When Ag5InSn2 [Pmm2] (+2.4% biaxial strain in the (010) plane) is calculated with DFT-r2SCAN, the volume is 20.4 Å³ per atom.
When CdPb2CuO4 [P4mm] (at 1 GPa) is calculated with rev-vdW-DF2, the volume is 16.6 Å³ per atom.
When InBP2 [P-4m2, #115] (+4.5% (001) biaxial strain) is calculated with PET-OMAD-S (machine-learned potential), the volume is 18.4 Å³ per atom.
We ran AM05 on La4Se3S2O2 [Amm2, #38] and found that its volume is 24.7 Å³ per atom.
When Ag2S (silver sulfide) [Cmcm, #63] (-1.5% (001) biaxial strain) is calculated with DFT-r2SCAN, the volume is 20.2 Å³ per atom. Experimentally, unstrained Ag2S (P21/c) has a volume of 18.93 Å³/atom (diffraction).
When Ga5AlN4P2 [P3m1, #156] (-4.5% (0001) biaxial strain) is calculated with PET-MAD-S 1.6 (machine-learned potential), the volume is 13.0 Å³ per atom.
When BaSrMgReO6 [F-43m, #216] (uniaxial [001] strain of -0.75%) is calculated with DFT-PBE, the volume is 13.1 Å³ per atom.
When half-Heusler lithium zinc arsenide is calculated with PBE+D3(BJ), the volume is 16.9 Å³ per atom.
When NbWSe3Te [P3m1, #156] (-1% (0001) biaxial strain) is calculated with rev-vdW-DF2, the volume is 22.0 Å³ per atom.
When Co4GeTi [P-6m2, #187] (at p = 5 GPa) is calculated with SevenNet-l3i5 (machine-learned potential), the volume is 11.5 Å³ per atom.
We ran DFT-PBE on Nb4CN3 [Pmm2, #25] (at p = 3 GPa) and found that its volume is 11.0 Å³ per atom.
When ScMo2Cr [P2/m] (-1% biaxial strain in the (100) plane) is calculated with MACE-MPA-0 (machine-learned potential), the volume is 15.5 Å³ per atom.